{"compound": "niobium aluminum gallium germanide (Nb8AlGaGe2)", "space_group": "P422", "method": "HSE12s", "average volume per atom [A^3/atom]": 17}
{"compound": "ZnHg4SSeTe3", "space_group": "Cm", "method": "Stillinger-Weber (force field)", "average volume per atom [A^3/atom]": 29}
{"compound": "Hg4S3Se", "space_group": "I4/mmm", "method": "PET-MAD-S 1.6 (machine-learned potential)", "average volume per atom [A^3/atom]": 22}
{"compound": "Pt-Al-Ga compound Pt4AlGa3", "space_group": "Im-3m", "method": "vdW-DF3-opt2", "average volume per atom [A^3/atom]": 15}
{"compound": "Mg-Ag-Zn compound MgAgZn", "space_group": "P-6m2", "method": "vdW-DF3-opt2", "average volume per atom [A^3/atom]": 17}
{"compound": "TiMo3S2Se6", "space_group": "P3m1", "method": "GFN1-xTB (tight binding)", "remark": "doubtful: it relaxed to a cell whose proportions differ from the given one's by over 8%", "average volume per atom [A^3/atom]": 19}
{"compound": "Hg2I4BrCl", "space_group": "P1", "method": "r2SCAN+D3(BJ)", "average volume per atom [A^3/atom]": 38}
{"compound": "PbSi2Ge3", "space_group": "Imm2", "method": "GGA-PBEsol", "average volume per atom [A^3/atom]": 24}
{"compound": "iridium palladium silicide (IrPdSi2)", "space_group": "Pmc21", "method": "GGA-PBEsol", "average volume per atom [A^3/atom]": 14}
{"compound": "SnPb3SeTe3", "space_group": "R3m", "method": "LDA", "average volume per atom [A^3/atom]": 30}
{"compound": "InGaAlBSb4", "space_group": "Pm", "method": "GGA-PBEsol", "average volume per atom [A^3/atom]": 27}
{"compound": "B2NP", "space_group": "R3m", "system": "+4.5% biaxial strain in the (10-10) plane", "method": "r²SCAN", "average volume per atom [A^3/atom]": 9}
{"compound": "CsTaOBrF3", "space_group": "P1", "method": "SevenNet-l3i5+D3(BJ) (machine-learned potential)", "average volume per atom [A^3/atom]": 23}
{"compound": "cesium copper oxide (CsCu3O2)", "space_group": "P-3m1", "method": "PET-MAD-S 1.6+D3(BJ) (machine-learned potential)", "average volume per atom [A^3/atom]": 20, "experimental value": "volume = 21.65 Å³/atom (diffraction)"}
{"compound": "tetranickel nitride", "space_group": "Pm-3m", "system": "-0.8% biaxial strain in the (001) plane", "method": "PET-OMat-S (machine-learned potential)", "average volume per atom [A^3/atom]": 10}
{"compound": "lanthanum yttrium oxide (La3YO8)", "space_group": "Cm", "method": "HSE", "average volume per atom [A^3/atom]": 15}